Calculated properties

Y4PdAu2Zn (R-3m), under uniaxial strain of +1% in the [11-20] direction by DFT-r2SCAN -> lattice constant c 24.59 Å, density 8.453 g/cm³, mean distance to the nearest neighbour 3.030 Å, shortest distance from Pd to its first shell of neighbours 3.003 Å, longest distance from Pd to its first shell of neighbours 3.085 Å, mean transverse strain -0.320 %
hexagonal Ge2Sb2Te5 (P-3m1) by MS2 -> calculated band gap 0.0 eV; vs measured: optical gap = 0.5 eV (hexagonal)
Zr2N2Te (Immm) by DFT-PBEsol -> shear modulus (Hill average) 47.99 GPa, Young's modulus (Hill average) 126.6 GPa, median energy of the optical transitions 3.689 eV, Poisson's ratio (Hill average) 0.320, longitudinal speed of sound in a polycrystal 5.568 km/s
Nd2CuO4 (I4/mmm) by DFT-HSE06 (remark: doubtful: the run may have ended in a false, metastable or unconverged electronic or spin state) -> density of states within about 0.2 eV of the Fermi level 0.691 states/eV per atom, spin polarisation near the Fermi level 91.44 %
BeCN2 (I-42d), -0.75% isotropic strain within the (001) plane by PET-MAD-S 1.6 (machine-learned potential) -> volume 9 Å³/atom
χ-WCo3, +2.4% isotropic strain within the (0001) plane by HSEsol -> density of states within about 0.2 eV of the Fermi level 0.297 states/eV per atom, spin polarisation near the Fermi level -5.40 %, largest spin moment on one atom 1.142 μB
CoPd (Pmma), (001)-plane biaxial strain: +3%, cell clamped out of plane by DFT-PBEsol -> density of states within about 0.2 eV of the Fermi level 1.211 states/eV per atom, mean Fermi velocity 2.477 10⁵ m/s, spin polarisation near the Fermi level -77.08 %, largest spin moment on one atom 1.959 μB, magnetocrystalline anisotropy (positive for an easy axis) 0.013 meV/atom, magnetocrystalline anisotropy per volume (positive for an easy axis) 0.159 MJ/m³; vs measured: unstrained CoPd (alloy, Fm-3m): ordered moment = 2 μB (for Co, neutron diffuse scattering)
D03 Fe3Si, under uniaxial strain of -4.5% in the [111] direction by DFT-HSE06 -> net moment 2.0 μB/atom; vs measured: unstrained Fe3Si (D0_3, Fm-3m): saturation moment per atom = 1.15 μB (polycrystal, 300 K, MPMS magnetometry)
Mg2Pt9Ir (P4/mmm) by HISS (remark: doubtful) -> volume 15 Å³/atom
Ta4Pd3Pt (Fmm2) by AM05 -> density of states within about 0.2 eV of the Fermi level 0.951 states/eV per atom
Ir2Ge3 (C2/c) by DFT-PBEsol -> energy of formation -0.3 eV/atom
ordered Au2Al0.5Ga0.5 (Pmc21) by DFT-PBEsol -> volume 16 Å³/atom